Computed values

We ran DFT (r2SCAN) on MgMn2O3 (C2/m) and found that its largest local magnetic moment (spin contribution) is 4.530 μ_B.
We ran DFT (r2SCAN) on MoSn2O6 (P42/mnm) and found that its largest local magnetic moment (spin contribution) is 1.685 μ_B and its median photon energy of the optical transitions is 5.956 eV.
When FeZn3O4 (Amm2) (spins parallel) is calculated with PBEsol+U, the largest local magnetic moment (spin contribution) is 3.749 μ_B.
When TiMnO3-II is calculated with DFT (r2SCAN) (remark: not the ground state), the largest local magnetic moment (spin contribution) is 4.477 μ_B. As measured, it has an ordered moment of 3.9 μB (for Mn, at 2 K, by neutron diffraction).
When CsScMnI6 (P312) (+3% biaxial strain in the (0001) plane) is calculated with B1WC, the largest local magnetic moment (spin contribution) is 4.473 μ_B.
We ran hybrid DFT (HSE06) on Cs2CuH4 (I4/mmm) and found that its largest local magnetic moment (spin contribution) is 0.315 μ_B.
When NaBaVF6 (P312) (+1% biaxial strain in the (0001) plane, other dimensions held) is calculated with hybrid DFT (HSE06), the largest local magnetic moment (spin contribution) is 1.870 μ_B, the energy difference ΔE with respect to the unstrained lattice is 0.676 meV atom⁻¹ and the average in-plane stress (tensile positive) is 1.104 GPa.
We ran DFT (LDA) on β-oxygen (-2% biaxial strain in the (0001) plane) and found that its largest local magnetic moment (spin contribution) is 0.567 μ_B, its energy difference ΔE with respect to the unstrained lattice is 0.940 meV atom⁻¹ and its average in-plane stress (tensile positive) is -0.568 GPa.
When BaSrCaFeO6 (I-4m2) is calculated with hybrid DFT (HSE06), the largest local magnetic moment (spin contribution) is 2.629 μ_B.
When Ba2FeF6 (I4/mmm) (spins ferromagnetic) is calculated with r2SCAN-L, the largest local magnetic moment (spin contribution) is 3.636 μ_B. In experiments on Ba2FeF6 (I4/mmm), the ordered moment is 3.46 μB (for Fe, 4.2 K).
We ran DFT (r2SCAN) on CoZn2Se2O9 (P21/m) and found that its largest local magnetic moment (spin contribution) is 2.660 μ_B.
When CaCoS2O8 (C2/m) (spins 120° spiral) is calculated with LDA+U, the largest local magnetic moment (spin contribution) is 2.527 μ_B and the relative energy vs. the run started with all spins parallel is -3.439 meV per Co atom.
When LaMoO4 (I4_1/amd) (on the lattice of GdMoO4) is calculated with HISS, the largest local magnetic moment (spin contribution) is 0.443 μ_B.
We ran PBEsol+SOC on CsIrF6 (R-3m) (+1.5% uniaxial strain along [0001]) and found that its largest local magnetic moment (spin contribution) is 0.692 μ_B and its maximum on-site orbital magnetic moment (absolute value) is 0.268 μ_B.
We ran r2SCAN+SOC on NdScSb (I4/mmm) and found that its largest local magnetic moment (spin contribution) is 3.172 μ_B and its maximum on-site orbital magnetic moment (absolute value) is 0.592 μ_B.
When TlFeCl6 (R-3) (spins up-up-down) is calculated with DFT (r2SCAN), the largest local magnetic moment (spin contribution) is 3.938 μ_B and the total energy with respect to the ferromagnetically initialised state is -14.20 meV per Fe atom.
We ran MS1 on CmS2 (P2_1/m) (-1.6% uniaxial strain along [001]) and found that its largest local magnetic moment (spin contribution) is 6.747 μ_B.
When Mn6Te5S (R3) (-0.8% uniaxial strain along [11-20]) is calculated with r2SCAN+rVV10, the largest local magnetic moment (spin contribution) is 4.423 μ_B.
When U2RuGa8 (P4/mmm) (+1.6% uniaxial strain along [001]) is calculated with DFT-PBEsol (remark: not the ground state; doubtful), the largest local magnetic moment (spin contribution) is 1.571 μ_B.
We ran DFT (r2SCAN) on Zn4MnSe4Te (I-4) and found that its largest local magnetic moment (spin contribution) is 4.444 μ_B and its M_orb for the most magnetic atomic species is 0.011 μ_B.
We ran TM on SrReF6 (R-3m) and found that its largest local magnetic moment (spin contribution) is 2.476 μ_B.
When MoBO4 (I-4) is calculated with DFT-PBEsol, the largest local magnetic moment (spin contribution) is 0.763 μ_B.
We ran DFT-PBEsol on EuNiPb3 (I4mm) and found that its largest local magnetic moment (spin contribution) is 6.607 μ_B.
When SnB2VO6 (R-3) (-1.6% uniaxial strain along [0001]) is calculated with DFT (r2SCAN), the largest local magnetic moment (spin contribution) is 1.066 μ_B, the energy difference ΔE with respect to the unstrained lattice is 0.934 meV atom⁻¹ and the stress along the uniaxial loading direction (positive for tension) is -1.414 GPa.